DFT results

Crystal & Space group & System & Method & Remark & Result & experimental value \\
\hline
PtBi$_{2}$ & I4/mmm & - & MACE-MPA-0 (machine-learned potential) & - & lowest ω$_{opt}$(Γ) (< 0 if imaginary) 32.70 1/cm & - \\
SnPbSi$_{2}$S$_{6}$ & R3 & - & SCAN & doubtful: it includes the strain energy of another functional's geometry & ΔH$_{mix}$ relative to PbSiS$_{3}$ (R3c) and SnSiS$_{3}$ (R3c) 0.347 meV atom⁻¹ & - \\
CaMg2Sb2 & P-3m1 & (10-11) surface, 14.2 Å film & HSE06 & - & calculated band-gap energy 1.54 eV & - \\
Sn2GeSi & P3m1 & neutral Ge vacancy (next to 4 Si), 32-atom cell, from the pure elements & TPSS & doubtful: it includes the strain energy of another functional's geometry & formation enthalpy 1.35 eV & - \\
beta-PtI$_{2}$(001) & P2$_{1}$/c & thickness t = 10.0 Å & LDA & - & ionization potential 5.74 eV & - \\
rhombohedral BN & - & two-dimensional structure, 4L & non-SCC DFTB+LJ (tight binding) & - & calculated band-gap energy 3.94 eV & BN (R3m): optical gap 6.15 eV (film, 1 layer, 4 K, deep-UV reflectance contrast) \\
Hf2CoAuSn2 & R3m & neutral Hf vacancy (4-fold site), 24-atom cell, from the pure elements & LDA & doubtful: it includes the strain energy of another functional's geometry & formation enthalpy 3.88 eV & - \\
HfZrSi$_{2}$O$_{8}$ & I-4m2 & neutral native oxygen interstitial (O$_{i}$), supercell size: 36 atoms, reference: pure elements & PBEsol & - & formation enthalpy 2.27 eV & - \\
C & I4$_{1}$/amd & oxygen substitutional (O$_{C}$), (001)-oriented, in-plane biaxial strain of -1%, 1 of 32 sites doped & PBE & doubtful: it includes the strain energy of another functional's geometry & substitution energy 5.74 eV & - \\
Hg$_{4}$ZnCdTe$_{6}$ & C2 & - & RPBE & doubtful: it includes the strain energy of another functional's geometry & ΔH$_{mix}$ relative to Hg$_{2}$ZnTe$_{3}$ (C2) and Hg$_{2}$CdTe$_{3}$ (C2) -0.946 meV atom⁻¹ & - \\
Ga2AlAs3 & P3m1 & (11-20) surface, 4.0 Å film & WC & - & ionization potential 5.31 eV & - \\
Zr$_{2}$Mo$_{2}$S$_{7}$Br & P3m1 & intermediate pair & revPBE & doubtful: it includes the strain energy of another functional's geometry & E$_{int}$ of the pair (< 0 for attraction) 1.179 eV & - \\
GeSi$_{2}$ & P-3m1 & gallium substitutional on silicon (Ga$_{Si}$) (next to 1 Ge and 3 Si), -1.2% biaxial strain in the (0001) plane (cubic {111}), 1 in 36 substituted & PBEsol & - & unit cell dimension a 3.854 Å; unit cell dimension c 9.605 Å; ⟨d$_{NN}$⟩ (dopant site, 4-fold coordination) 2.374 Å; ΔV$_{atom}$/V$_{atom}$ 0.215 % & - \\
LaYTa$_{2}$O$_{8}$ & P1 & - & PBE & - & mass density 7.908 g cm⁻³; mean nearest-neighbour (NN) spacing 2.048 Å; unit cell dimension a 5.244 Å; unit-cell parameter b 5.245 Å; unit cell dimension c 5.503 Å; mean interatomic distance between yttrium and its 7 nearest neighbouring atoms 2.382 Å & - \\
lithium niobite (LiNbO$_{2}$) & - & (11-20) face, thickness t = 7.3 Å & LDA & doubtful: it includes the strain energy of another functional's geometry & surface energy 2.56 J m⁻² & - \\
monoclinic Li$_{2}$SO$_{4}$ & - & - & HSE06@PBE & - & calculated band-gap energy 7.92 eV & - \\
Cd$_{3}$MnTe$_{4}$ & Pmm2 & iodine substitutional on tellurium (I$_{Te}$) (next to 3 Cd and 1 Mn), site fraction 1/16 & PET-OMat-S (machine-learned potential) & - & substitution energy 0.08 eV & - \\
TiCo$_{6}$Si$_{3}$Ge$_{3}$ & P3m1 & - & PET-OMat-S (machine-learned potential) & - & Voigt–Reuss–Hill shear modulus 112.5 GPa; polycrystalline Young's modulus (Hill) 280.6 GPa; Γ-point frequency of the computational cell's topmost phonon branch 429.6 1/cm; ΔH$_{mix}$ relative to TiCo$_{6}$Ge$_{6}$ (P6/mmm) and TiCo$_{6}$Si$_{6}$ (P6/mmm) 15.87 meV atom⁻¹; Poisson's ratio (Hill) 0.247; aggregate compressional wave velocity V$_{P}$ 6.789 km s⁻¹ & - \\
AgCuAl$_{2}$ & Imm2 & - & PW91 & - & lowest ω$_{opt}$(Γ) (< 0 if imaginary) 95.77 1/cm & - \\
SrPbSi2O6 & P4/mmm & - & PBEsol & - & calculated band-gap energy 1.75 eV & - \\
ordered SnSe$_{0.25}$S$_{1.75}$ & P3m1 & - & r2SCAN+rVV10 & - & cell volume per atom 23.5 A^3/atom & - \\
Nb2CN & R-3m & (10-10) surface, 4.5 Å film & PBE & - & N(E) within ~0.2 eV of E$_{F}$ 0.623 states/eV per atom & - \\
PbZnO$_{2}$ & P4mm & two-dimensional structure, 3L & PBE & - & calculated lowest direct bandgap 1.265 eV & - \\
InScO$_{3}$(100) & C2/m & thickness t = 11.5 Å & PBEsol & - & ionization potential 6.19 eV & - \\
Ru$_{8}$CuAl$_{7}$ & I4/mmm & indium substitutional on aluminum (In$_{Al}$) (site 2 of 3), site fraction 1/14 & PBEsol & - & N(E) within ~0.4 eV of E$_{F}$ 0.839 states/eV per atom & - \\
TaWCo$_{6}$ & P-6m2 & platinum substitutional on cobalt (Pt$_{Co}$) (site 1 of 2), 16.7% Pt doping & r²SCAN & - & N(E) within ~0.4 eV of E$_{F}$ 0.557 states/eV per atom; spin polarisation of the electronic states near the Fermi level -10.28 %; M$_{tot}$ per cell 3.017 Bohr magnetons; maximum atom-resolved spin moment 0.931 Bohr magnetons & - \\
Ti$_{2}$SnSiO$_{8}$ & I-4m2 & - & RPBE & doubtful: it includes the strain energy of another functional's geometry & formation enthalpy -2.10 eV per atom & - \\
TaSe2 & P63/mmc & - & PBE+D3(BJ) & - & cell volume per atom 21.4 A^3/atom & volume 21.58 Å³/atom (diffraction) \\
α-quartz SiO$_{2}$ & P3$_{2}$21 & - & WC & - & cell volume per atom 12.0 A^3/atom & volume 12.58 Å³/atom (diffraction) \\
ordered Cd$_{0.5}$Zn$_{0.5}$S(11-20) & R3m & thickness t = 5.9 Å & PBEsol & - & mean nearest-neighbour (NN) spacing 2.325 Å; slab thickness between the outermost nuclei 4.410 Å; minimum distance between any two atoms 2.250 Å & - \\
Cs2SnI6 & Fm-3m & (111) surface, 13.3 Å film & PBEsol & - & EA 5.37 eV & - \\
FeAl & Pm-3m & - & PBEsol & - & N(E) within ~0.2 eV of E$_{F}$ 1.062 states/eV per atom; mean Fermi speed 3.233 10⁵ m/s; spin polarisation of the electronic states near the Fermi level -73.09 %; maximum atom-resolved spin moment 0.704 Bohr magnetons & ordered moment 0 μB (for Fe) \\